First-principles data

Ga1 Sb1 Ti1 (100) (space group No. 43), 5.3 Å film; GGA-PBEsol; workfunction: 4.46 eV
gallium(II) selenide (10-10) (space group No. 194), 9.8 Å film; DFT-LDA; workfunction: 5.11 eV [experimental value: GaSe (P-6m2): work function = 5.2 eV (ultraviolet photoemission in ultrahigh vacuum)]
Ir1 Na4 O4 (001) (space group No. 87), 7.1 Å film; GGA-PBE (remark: doubtful); workfunction: 3.21 eV
Pd1 Si2 Ti1 (010) (space group No. 11), 7.0 Å film; BLYP; workfunction: 3.98 eV